First-principles data

compound & expt. & functional & atomic volume [Å^3/atom] \\
\hline
zincblende MgS & MgS (Fm-3m): volume 17.61 Å³/atom (diffraction) & r2SCAN+D3(BJ) & 22.2 \\